| Compound | Symmetry | System | Method | Remark | Result | expt. |
|---|---|---|---|---|---|---|
| CoPt | P-3m1 | - | DFT-PBEsol | - | density of states within about 0.2 eV of the Fermi level 0.723 states/eV per atom; mean Fermi velocity 4.814 10⁵ m/s; spin polarisation near the Fermi level -45.02 %; largest spin moment on one atom 1.838 μB | CoPt (P4/mmm): ordered moment 1.7 μB (for Co, on a powder) |
| Cu3Au-type Ni3In | - | +3.6% [110]/[001] shear strain | PBEsol+SOC | - | density of states within about 0.2 eV of the Fermi level 1.052 states/eV per atom; largest spin moment on one atom 0.248 μB; largest orbital moment on one atom, in size 0.021 μB | - |
| FePd5 | Cmmm | - | PET-OMat-S (machine-learned potential) | - | energy of formation -0.10 eV per atom | - |
| K2NiPbO4 | P2/m | moments aligned ferromagnetically | DFT-HSE06 | - | net moment 0.25 μB per atom | - |
| Fe5Pt4Ni | P4/mmm | - | DFT-r2SCAN | - | density of states within about 0.2 eV of the Fermi level 0.657 states/eV per atom; spin polarisation near the Fermi level -58.55 %; shear modulus (Hill average) 87.03 GPa; Young's modulus (Hill average) 230.0 GPa; elastic constant C11 386.9 GPa; elastic constant C12 100.6 GPa | - |
| BaNiS2O8 | R-3 | - | DFT-PBEsol | - | net moment 0.17 μB per atom | - |
| Nb2Fe3Co | P63/mmc | under an applied pressure of 12 GPa | MS-PBEl | doubtful | volume 12.2 Å³ per atom | - |
| C5H5F3Zr | P21/m | under an applied pressure of 1.5 GPa | r²SCAN+D3(BJ) | - | volume 10.3 Å³ per atom | - |